First-principles data

ordered Hf0.5Zr0.5O2 [Pmmn], (100) slab, 3.6 Å slab
functional: HSE06@PBE
electron affinity: 1.77 eV

β-Ga2O3 [C2/m], (100) slab, 12.1 Å slab
functional: HSE06@PBE
electron affinity: 4.75 eV
experimental value: electron affinity = 4 eV (single crystal, (100) face, photoemission spectroscopy)

BeZnSTe [Cm], (010) slab, 9.7 Å slab
functional: HSE06@PBE
electron affinity: 3.31 eV

YSc2N3 [I4/mmm], (110) slab, 6.9 Å slab
functional: PBEsol
electron affinity: 3.16 eV

stishovite (SiO2) [P42/mnm], (110) surface, 6.0 Å film
functional: HSE06@PBE
electron affinity: 3.45 eV
experimental value: SiO2 (amorphous): electron affinity = 0.9 eV (298 K)

ordered Mg0.5Zn0.5O [P3m1], (11-20) slab, 6.6 Å slab
functional: LDA
electron affinity: 4.01 eV

CaCdI4 [P2/m], 2D sheet, 4-layer-thick film
functional: PBE+D3
electron affinity: 3.89 eV

CsRbSnF6 [P3m1], (11-20) surface, 12.4 Å film
functional: revPBE
electron affinity: 2.73 eV